formula  space group  case  theory  remark  result  experiment
Au1 Mg4 Rh3  Im-3m  -  DFT-LDA  -  longitudinal wave speed cL in a polycrystal 4.999 km/s; transverse acoustic velocity vT in polycrystalline form 2.674 km/s; Debye temperature from elastic wave velocities 363.1 K  -
LaIr2  Fd-3m  -  PET-OMAD-S (machine-learned potential)  -  volume 18.7 Å³ per atom  volume 18.92 Å³/atom (diffraction)
Ti3Pt  Pm-3n  -  LAK  doubtful: it includes the strain energy of another functional's geometry  E_f -0.64 eV atom⁻¹  -
ordered In0.5Al0.5N  R-3m  [1-100], [0001] shear strain component = +1.12%  GGA-PBEsol  doubtful  mh* (harmonic average over directions) 0.685 m_0  -
Ag4 As1 Mg4 Sb3  P-43m  -  GGA-PBEsol  -  volume 21.9 Å³ per atom  -
Ge3 Ti1  I4/mmm  keeping the TiGa3 lattice  rev-vdW-DF2  -  electronic DOS in a window of about ±0.2 eV centered on the Fermi energy 0.583 states/eV per atom; average Fermi velocity 4.505 10⁵ m/s  -
Si1 Ti1  Fm-3m  -  GGA-PBEsol  -  electronic mean free path at T = 300 K 8.238 nm  -
zinc blende CdSe  -  at 4 gigapascals  HSE  -  theoretical minimum direct energy gap 1.393 eV  CdSe (sphalerite, F-43m) at ambient pressure: band gap 1.7 eV (300 K, direct)
C1 Ti1 W1  P3m1  -  GGA-PBEsol  -  electronic DOS in a window of about ±0.2 eV centered on the Fermi energy 0.344 states/eV per atom; average Fermi velocity 2.223 10⁵ m/s; Hill shear modulus 125.1 GPa; Hill-averaged Young's modulus 322.9 GPa; elastic constant C11 475.1 GPa; elastic constant C12 171.3 GPa  -
antifluorite Na2S  Fm-3m  -  GGA-PBEsol  -  min. optical phonon freq. at Γ (imag. as negative) 188.6 cm⁻¹; isotropic average of the lattice thermal conductivity tensor at 300 K 5.725 W m-1 K-1; lattice thermal conductivity (κxx + κyy + κzz)/3 at 300 K with one isotope per element 5.741 W m-1 K-1  -
C1 Hf1 W1  P3m1  -  GGA-PBEsol  -  lattice parameter a 3.093 angstrom; lattice parameter c 4.989 angstrom; crystal density 15.04 g/cm^3; average nearest-neighbour interatomic distance 2.171 angstrom  -
TiAl3-type TaGa3  -  -  GGA-PBE  -  electronic DOS in a window of about ±0.2 eV centered on the Fermi energy 0.218 states/eV per atom; average Fermi velocity 3.726 10⁵ m/s  -